PET-OMAD-S+D3(BJ) (machine-learned potential) run on Ca4Cd2As2BiSb (No. 8) finished: minimum optical phonon frequency ω_min at the Γ point (imaginary modes negative) = 46.62 1/cm
GGA-PBEsol run on Mg3Y3PtCu2 (P-62m), at 4 GPa finished: mean density of states in a window of roughly ±0.2 eV centred on EF = 0.975 states/eV per atom
HSE run on HfZr2N2 (Immm) finished: ΘD (elastic) = 504.5 K
r²SCAN run on BiAu6Sc (No. 123), constrained to the ScPd6Bi lattice finished: mean density of states in a window of roughly ±0.2 eV centred on EF = 0.491 states/eV per atom
MACE-MPA-0 (machine-learned potential) run on inverse Heusler CoMn2Si (No. 216) finished: aggregate compressional wave velocity VP = 6.490 km s⁻¹, polycrystalline transverse sound velocity = 3.817 km s⁻¹, ΘD (elastic) = 569.1 K
GGA-PBEsol run on Ta3ZrSi3Ge (No. 6) finished: mean atomic volume = 15.8 Å^3/atom
GGA-PBEsol run on PbNiLuLi (No. 216), +1.5% equibiaxial strain in (001), other strain components zero (remark: doubtful: the gap is so narrow that the bands may be inverted) finished: hole conductivity effective mass (directional harmonic mean) = 0.229 m₀
vdW-DF-C09 run on Cs2Ge2Se5 (No. 14) finished: mean atomic volume = 36.3 Å^3/atom
revTPSS run on Hf7AlN2 (Fm-3m) finished: mean density of states in a window of roughly ±0.2 eV centred on EF = 0.840 states/eV per atom
GGA-PBEsol run on ZrHfBa2F12 (No. 21) finished: mean atomic volume = 14.8 Å^3/atom
r²SCAN run on Cd3Be2SSe4 (No. 44) finished: minimum optical phonon frequency ω_min at the Γ point (imaginary modes negative) = 40.58 1/cm
r²SCAN+D3(BJ) run on C6H2F4O2 (No. 14), under 2 GPa finished: mean atomic volume = 9.4 Å^3/atom
OFR2 run on Al2InPSb2 (No. 8) finished: hole conductivity effective mass (directional harmonic mean) = 0.375 m₀
GGA-PBEsol run on PtGdSi (No. 109) finished: cell length a = 4.086 angstrom, cell length c = 14.32 angstrom, density = 10.56 g/cm^3, mean nearest-neighbor separation = 2.616 angstrom
revTPSS run on Ru2MoNb3 (No. 123), uniaxial strain ∥ [001]: -0.75% finished: energy relative to the unstrained structure = 0.966 meV atom⁻¹, stress along the uniaxial loading direction (positive for tension) = -2.278 GPa
LDA run on Pd3Np (No. 194) finished: mean atomic volume = 16.4 Å^3/atom [observed: Pd3Np (Pm-3m): volume = 16.84 Å³/atom (diffraction)]
AM05 run on V2C (P-3m1) finished: mean density of states in a window of roughly ±0.2 eV centred on EF = 0.493 states/eV per atom
LDA run on Co2SrO3 (No. 65) (remark: doubtful: it includes the strain energy of another functional's geometry) finished: formation enthalpy = -1.67 eV atom⁻¹
r²SCAN+D3(BJ) run on CO2 (No. 60) (remark: without LO-TO splitting) finished: highest phonon wavenumber at q = 0 (without LO–TO splitting) = 2402 1/cm [observed: CO2 (alpha-CO2 (cubic), Pa-3): highest zone-centre phonon = 2344 cm⁻¹ (film, 65 K, infrared transmission spectroscopy)]
PBEsol+SOC run on LaSb2O4Cl (P4/mmm) finished: hole conductivity effective mass (directional harmonic mean) = 0.745 m₀
r²SCAN run on Sr4In2Au6Sn3Ge5 (Fmm2) finished: mean density of states in a window of roughly ±0.4 eV centred on EF = 0.270 states/eV per atom
GGA-PBEsol run on Pt2PdCo3 (No. 38), AFM, alternating (110) planes finished: magnetic moment per atom = 0.00 Bohr magnetons per atom
LDA run on SnNiV6 (No. 200) (remark: doubtful: it includes the strain energy of another functional's geometry) finished: formation enthalpy = -0.04 eV atom⁻¹
GGA-PBEsol run on PbGe2Se3 (No. 11) finished: formation enthalpy = -0.25 eV atom⁻¹
mTASK run on Ca3SrPo4 (No. 221) finished: threshold energy for strong absorption (10 per micrometer) = 4.128 eV, reflectivity at 589 nm = 15.46 %, RI at 589 nm = 2.296, extinction coefficient k at 589 nm = 0.000, RI at 193 nm = 1.869, extinction coefficient k at 193 nm = 1.547
r²SCAN run on Ni2Co2IrSi10 (No. 160), under 3 GPa finished: mean density of states in a window of roughly ±0.4 eV centred on EF = 0.207 states/eV per atom
WC run on Zn3Ir4Si (No. 139) finished: mean density of states in a window of roughly ±0.2 eV centred on EF = 0.245 states/eV per atom
r²SCAN+D3(BJ)-ATM run on C2Br3N (No. 14), under 1.5 GPa (remark: doubtful) finished: hole conductivity effective mass (directional harmonic mean) = 2.637 m₀
PET-OMat-S (machine-learned potential) run on FeV11 (No. 71) finished: mean atomic volume = 13.1 Å^3/atom
rev-vdW-DF2 run on PdPt5S12 (No. 12), uniaxial strain ∥ [100]: +0.8% finished: hole conductivity effective mass (directional harmonic mean) = 1.412 m₀, energy relative to the unstrained structure = 0.532 meV atom⁻¹, stress along the uniaxial loading direction (positive for tension) = 1.123 GPa
SCAN run on NiMnSi4 (No. 123) finished: calculated VBM–CBM gap = 0.00 eV
HSE run on Rb2Si2Se5 (C2/c), -3.6% biaxial strain in the (001) plane, other dimensions held finished: calculated VBM–CBM gap = 3.58 eV